DFT results

Task: estimate the DFT-HSE06 result for BaHOBr (Pnma, No. 62).
Answer: cell parameter a 7.605 Å, lattice parameter b 4.384 Å and c 10.77 Å
As measured, it has a = 7.596, b = 4.388, c = 10.302 Å (295 K, neutron powder diffraction, on the paper's own axes).

Task: estimate the DFT-HSE06 result for CsKNa2Te2 (P-3m1, No. 164).
Answer: cell parameter a 5.389 Å, c 9.031 Å, crystal density 3.460 g/cm3, nearest-neighbor distance averaged over all atoms 3.345 Å and minimum interatomic distance 3.144 Å